formula; symmetry; case; experiment; method; result
Ta2Nb2CN3; C2/m; (010) surface, 6.0 Å film; -; DFT (PBEsol); density of states within about 0.2 eV of the Fermi level 0.609 states/eV per atom
PbSnO₂; P4mm, tetragonal; isolated sheet, 2 layers; -; HSE06 hybrid DFT; calculated smallest direct gap 1.707 eV
C40 tantalum digermanide; -; (0001)-oriented surface, 9.0 Å film; -; SevenNet-l3i5 (machine-learned potential); surface energy 1.33 J/m²
YCo₂B₂; Fmmm, orthorhombic; -; YCo2B2 (I4/mmm): volume = 11.84 Å³/atom (diffraction); DFT (PBEsol); volume 11.4 Å³ per atom